Computed values

[GW (G0W0 from PBE)] Sn2S3Se (P3m1), at 1.5 GPa: calculated smallest valence-to-conduction band gap at the same k-point = 1.530 eV
[HSE06@PBE] monoclinic Ga7P4Sb3 (Cm): calculated E_g = 0.83 eV
[DFT (PBEsol)] orthorhombic ZnGePSb (I212121): volumetric mass density = 5.114 g/cm^3, nearest-neighbor distance averaged over all atoms = 2.436 angstrom, a-axis length = 5.694 angstrom, unit-cell edge length b = 5.774 angstrom, lattice parameter c = 11.49 angstrom, average distance from the Ge site to its 4 nearest neighbors = 2.498 angstrom
[PET-OMAD-S (machine-learned potential)] tungsten telluride, two-dimensional crystal: frequency of the lowest Γ-point optical mode (negative values denote imaginary frequencies) = 119.7 cm-1
[GW (G0W0 from PBE)] trigonal ZrSnS3Se (P3m1), under 6 GPa: calculated E_g = 0.70 eV
[PBE+D3(BJ)] monoclinic SbAsF6 (Pm), +5.4% [100]/[010] shear strain: nearest-neighbor distance averaged over all atoms = 1.879 angstrom, minimum first-shell coordination distance d_min of F = 1.784 angstrom
[DFT (PBEsol)] orthorhombic MoPt2Si3 (Pmc21), -1.5% uniaxial strain parallel to [001]: volume per atom = 14.4 A^3/atom; vs experiment: unstrained MoPt2Si3 (Pmc21): volume = 14.57 Å³/atom (293 K, diffraction)
[DFT (PBEsol)] tetragonal V2AsPO8 (I-4): electron effective mass m* = 2.10 m₀
[PET-MAD-S 1.6 (machine-learned potential)] rhombohedral HfTa2Nb2C5 (R-3m), under biaxial strain of -4.5% in the (0001) plane, other dimensions fixed: elastic strain energy = 93.57 meV/atom, mean in-plane stress σ_∥ (positive = tensile) = -32.76 GPa
[DFT (PBE)] orthorhombic TaRuRhCo (Pmmm), under 7.5 GPa: volume per atom = 13.5 A^3/atom
[MACE-MPA-0 (machine-learned potential)] tetragonal TiTaNbCo9 (P4mm): isotropic shear modulus μ (Hill approximation) = 102.5 GPa, Young's modulus (Voigt–Reuss–Hill average) = 265.6 GPa, elastic stiffness constant C11 = 308.0 GPa, elastic stiffness constant C12 = 171.9 GPa, elastic stiffness constant C13 = 174.7 GPa, elastic stiffness constant C33 = 289.1 GPa
[HSEsol] triclinic TaNbSb2 (P1), P1 ordering, 69% unlike pairs (remark: doubtful: it includes the strain energy of another functional's geometry): energy relative to the Imm2 ordering = 1.222 meV/atom